distorted trirutile CrTa2O6: calculated and measured properties

Néel temperature: lab: 10.3 K (by neutron diffraction, on a powder) | calculated: r2SCAN+U 29 K
Curie-Weiss temperature: lab: -30 K (from the magnetic susceptibility, on a powder) | calculated: r2SCAN+U 12 K
Volume: lab: 11.64 Å³/atom (diffraction) | calculated: r2SCAN+U+rVV10 11.5 Å³/atom; r2SCAN+U 11.62 Å³/atom